Calculated properties

AsGa (space group P4<sub>2</sub>/mnm, no. 136)
functional: DFT-PBEsol
average volume per atom: 24.3 Å³/atom
observed: AsGa (F-43m): volume 22.59 Å³/atom (diffraction)

cinnabar-type HgSe (space group P3221), Pt substituting for Hg, 1 in 12
functional: PET-OMat-S (machine-learned potential)
remark: doubtful: it includes the strain energy of another functional's geometry
energy of substitution: 0.82 eV

O<sub>4</sub>PtSn (space group Cmmm, no. 65), (010) surface plane, 9.9 Å film
functional: DFT (r2SCAN)
average distance from each atom to its closest neighbor: 2.010 angstrom
slab thickness between the outermost nuclei: 9.104 angstrom
minimum nearest-neighbour distance: 1.984 angstrom

As<sub>2</sub>La<sub>4</sub>SeSi (space group P2/m, no. 10), P replacing Si, 25% P
functional: DFT (r2SCAN)
cell parameter a: 7.568 angstrom
b-axis length: 4.373 angstrom
lattice parameter c: 7.577 angstrom
average distance from the dopant site to its 6 nearest neighbors: 3.064 angstrom
volume change per atom: -0.565 %